Pt3 V1 (space group Pm-3m, No. 221) was studied in GGA-PBE, where its density equals 17.58 g/cm^3, its mean nearest-neighbour distance equals 2.770 Å, its cell parameter a equals 3.917 Å and its ⟨d⟩ from the Pt site to its 12 NNs equals 2.770 Å. Experimentally, it has a = 3.87 Å (diffraction). Within MACE-MPA-0 (machine-learned potential), Au1 Bi1 Cu1 Sn1 (space group P3m1, No. 156) is found to have an average volume per atom of 23 A^3/atom.